Simulation summary

With DFT (r2SCAN), we obtain for tetragonal Mg2MnNi4Sn (I4/mmm) a volume of 13.7 Å³ per atom.
Calculations on Hf2TiO5 (P-1) with r²SCAN+U yield a volume of 12.6 Å³ per atom.
Calculations on cubic NaPd2Al (Fm-3m) with DFT (r2SCAN) yield a volume of 15.2 Å³ per atom.
Calculations on monoclinic Ga4O3 (C2/m) with DFT (r2SCAN) yield a volume of 13.2 Å³ per atom.
With DFT (r2SCAN), we obtain for orthorhombic Nd2PdPb (Pnma) a volume of 28.4 Å³ per atom.
Calculations on triclinic Y9Fe4Ni2 (P-1) with DFT (r2SCAN) yield a volume of 23.7 Å³ per atom.
With r²SCAN+rVV10, we obtain for 1T-TaS2 (NM calculation) a volume of 19.5 Å³ per atom. In the lab, TaS2 (Fmm2) shows a volume of 35.06 Å³/atom (diffraction).
Calculations on trigonal Au7Mo2Te4 (P-3) (NM calculation) with r²SCAN+rVV10 yield a volume of 21.5 Å³ per atom.
With DFT (r2SCAN), we obtain for monoclinic ScRh3O6 (Pc) a volume of 10.4 Å³ per atom.
With DFT (r2SCAN), we obtain for orthorhombic In2SiO5 (Pnma) a volume of 13.0 Å³ per atom.
With DFT (r2SCAN), we obtain for trigonal Cd4Zn11Co2SnS18 (P3m1) a volume of 21.0 Å³ per atom.
Calculations on Lu2NiCrO6 (P21/c) with r²SCAN+U yield a volume of 10.6 Å³ per atom.
With DFT (r2SCAN), we obtain for Ag2GaAlS4 (I-4) a volume of 21.4 Å³ per atom.
With DFT (r2SCAN), we obtain for monoclinic Y2Mg4C3Se (P2/c) a volume of 18.6 Å³ per atom.
Calculations on monoclinic ZnBe2Se3 (Cc) with r²SCAN+rVV10 yield a volume of 18.7 Å³ per atom.
With r²SCAN+rVV10, we obtain for Bi2GaSnTe6 (P-1) a volume of 33.8 Å³ per atom.
Calculations on RaRhCuH6 (C2/m) with r²SCAN+rVV10 yield a volume of 12.3 Å³ per atom.
Calculations on rhombohedral Fe3Ge2 (R-3m) with DFT (r2SCAN) yield a volume of 13.8 Å³ per atom.
Calculations on monoclinic BaFeInO4 (P2_1) with r²SCAN+U yield a volume of 13.4 Å³ per atom.
With DFT (r2SCAN), we obtain for tetragonal Fe8Ge2Si9 (P4/mmm) a volume of 11.6 Å³ per atom.
With r²SCAN+rVV10, we obtain for tetragonal Y2PtP2S (P4/nmm) a volume of 19.7 Å³ per atom.
Calculations on Ba3Mo2As4 (Pnma) with DFT (r2SCAN) yield a volume of 28.9 Å³ per atom.
Calculations on monoclinic Ge2Si (C2) with DFT (r2SCAN) yield a volume of 21.8 Å³ per atom.
Calculations on Zn2TeS (Pna21) with r²SCAN+rVV10 yield a volume of 23.4 Å³ per atom.
Calculations on trigonal Al2Hf3N5 (P3m1) with DFT (r2SCAN) yield a volume of 11.3 Å³ per atom.
With DFT (r2SCAN), we obtain for monoclinic ZrTiGe2N5 (P2_1/m) a volume of 11.8 Å³ per atom.
Calculations on Ca4NiO5 (Pmn21) with r²SCAN+U yield a volume of 13.0 Å³ per atom.
Calculations on monoclinic CaRuO5 (P2_1/c) with DFT (r2SCAN) yield a volume of 13.7 Å³ per atom.
With DFT (r2SCAN), we obtain for tetragonal Pd3Sb (I4/mmm) a volume of 16.2 Å³ per atom.
With DFT (r2SCAN), we obtain for orthorhombic Sr2In3N2 (Cmcm) a volume of 21.0 Å³ per atom.
With DFT (r2SCAN), we obtain for orthorhombic Y2CoNi9 (Pmma) a volume of 13.3 Å³ per atom.
With DFT (r2SCAN), we obtain for Sc4Pt5Si3 (Pm) a volume of 16.9 Å³ per atom.